Calculated properties

BaSr<sub>2</sub>Ti<sub>3</sub>O<sub>9</sub> (No. 65) by rigid-ion Morse (force field) → bulk elastic modulus 167 GPa
CaV2GeO6 (Cc) by PBE+U → highest spin moment of any atom 1.960 Bohr magnetons
Sr<sub>3</sub>Ge<sub>2</sub>As<sub>4</sub> (No. 14), +1% biaxial strain in the (001) plane by DFT (PBEsol) → longest Sr–neighbour distance in the first coordination sphere 3.694 Å, ε<sub>zz</sub> (z normal to the (001) plane) -0.886 %
ordered In<sub>0.5</sub>Al<sub>0.5</sub>P (No. 115), -0.5% uniaxial strain along [110] by DFT (PBE) → lowest optical phonon frequency at Γ (imaginary shown as negative) 101.1 cm^-1
InAl<sub>5</sub>Sb<sub>6</sub> (No. 21) by DFT (PBE) → computed lowest direct bandgap 1.195 eV
rock salt LiBr, at 10 GPa by GW (G0W0@PBE) → computed lowest direct bandgap 8.255 eV [experiment: LiBr (rock salt, Fm-3m) at ambient pressure: band gap 7.6 eV (mostly low-temperature values)]
In<sub>2</sub>CS (No. 156) by PET-OMAD-S (machine-learned potential) → formation enthalpy 0.26 eV atom⁻¹
In5PAs4 (Cm) by HSEsol → computed lowest direct bandgap 0.443 eV
MoCrSb<sub>4</sub> (No. 3), -3% biaxial strain in the (010) plane, other dimensions held by DFT (PBE) → average nearest-neighbor distance 2.658 Å, shortest Cr–X distance (X in the first shell) 2.651 Å, longest Cr–neighbour distance in the first coordination sphere 2.662 Å
DyNiAs<sub>2</sub> (No. 129) by DFT (PBE) → cell volume per atom 18.4 Å³/atom
Y<sub>2</sub>NiTiO<sub>6</sub> (No. 14) by PBE+U → total magnetic moment per atom 0.20 μ_B/atom
ordered Sc<sub>0.75</sub>Al<sub>0.25</sub>N (No. 65) by HSE06 hybrid DFT → computed lowest direct bandgap 1.351 eV
SnZrO<sub>3</sub> (No. 221) by LAK → polycrystalline Poisson's ratio ν (Hill average) 0.292, longitudinal sound velocity v<sub>l</sub> (polycrystalline) 6.725 km/s, S-wave velocity of the polycrystalline material 3.644 km/s, Θ<sub>D</sub> (elastic) 494.1 K
CoFe (No. 35), +4.5% biaxial strain in the (010) plane, other dimensions held by DFT (PBEsol) → total magnetic moment per atom 2.18 μ_B/atom [experiment: unstrained CoFe (Pm-3m): saturation moment per atom 2.4 μB (nearly complete atomic order)]
ordered Ga<sub>0.5</sub>Al<sub>1.5</sub>O<sub>3</sub> (No. 146), -3% uniaxial strain along [0001], other dimensions held by MACE-MPA-0 (machine-learned potential) → ΔE vs. the undeformed cell 10.36 meV per atom, σ (uniaxial, tension positive) -12.34 GPa
WVSeTe3 (P3m1), +2.4% biaxial strain in the (0001) plane, other dimensions held by optB88-vdW → DOS near E<sub>F</sub> (about ±0.2 eV) 0.142 states/eV per atom, spin polarization P close to the Fermi level -45.69 %, highest spin moment of any atom 1.045 Bohr magnetons
FePtPdNi (Pmmm), +2% uniaxial strain along [001] by DFT (PBE) → total magnetic moment per atom 1.18 μ_B/atom
InGaN2 (P3m1), +2.4% uniaxial strain along [0001] by GFN1-xTB (tight binding) → lowest optical phonon frequency at Γ (imaginary shown as negative) 80.50 cm^-1
rutile TiO<sub>2</sub>, +1.5% biaxial strain in the (001) plane by DFT (PBE) (remark: doubtful) → m<sub>e</sub>* 0.86 m_e [experiment: unstrained TiO2 (anatase, I41/amd): electron mass 1 m_e (approximate)]
PbTi2SnO6 (P4/mmm) by DFT (PBE) → harmonic mean of the directional hole effective masses 0.420 m_e
NbMoS<sub>3</sub>Se (No. 156), at 6 GPa by PBE+D3(BJ) → a-axis length 3.198 Å, c-axis lattice parameter 11.52 Å, density 5.923 g/cc, average nearest-neighbor distance 2.430 Å
ordered Cd<sub>0.5</sub>Hg<sub>0.5</sub>Te (No. 156), at 4 GPa by Stillinger-Weber (force field) → cell volume per atom 31.2 Å³/atom
tetragonal NaNbO3 (P4/mbm), +2% biaxial strain in the (110) plane by DFT (PBE) (remark: doubtful) → m<sub>e</sub>* 0.42 m_e
Ba2HfPbO6 (P4/mmm), at 8 GPa by PW91 → computed lowest direct bandgap 0.651 eV
C11b CuZr<sub>2</sub> by DFT (PBE) → cell volume per atom 19.5 Å³/atom [experiment: volume 19.33 Å³/atom (diffraction)]
Au<sub>2</sub>PbS<sub>3</sub> (No. 9) by DFT (PBE) → a-axis length 7.793 Å, unit-cell parameter b 16.08 Å, c-axis lattice parameter 6.718 Å, density 5.503 g/cc, average nearest-neighbor distance 2.380 Å, β angle of the conventional unit cell 91.51 degrees
Mn<sub>4</sub>NiZn<sub>5</sub> (No. 65) by DFT (PBEsol) → total magnetic moment per atom 1.08 μ_B/atom
LiGaO<sub>2</sub> (No. 74) by MACE-MPA-0 (machine-learned potential) → formation enthalpy -2.01 eV atom⁻¹
PtSn2 (Fm-3m), on the lattice of PtGa2 by PET-MAD-S 1.6 (machine-learned potential) → bulk elastic modulus 355 GPa
BaAg<sub>2</sub>S<sub>2</sub> (No. 164), +1.5% biaxial strain in the (10-10) plane by DFT (PBEsol) → c-axis lattice parameter 7.256 Å, density 5.911 g/cc, average nearest-neighbor distance 2.716 Å, shortest S–X distance (X in the first shell) 2.616 Å, longest S–neighbour distance in the first coordination sphere 2.651 Å, ε<sub>zz</sub> (z normal to the (10-10) plane) -1.269 % [experiment: unstrained BaAg2S2 (P-3m1): a = 4.386, c = 7.194 Å (diffraction)]
CdI2-type FeBr2 (P-3m1), -0.5% uniaxial strain along [11-20] by rev-vdW-DF2 → mean ε<sub>trans</sub> 0.126 %
rock salt TiN (No. 225) by DFT (PBE) → formation enthalpy -1.69 eV atom⁻¹ [experiment: formation enthalpy -338 kJ/mol (cubic, 298 K)]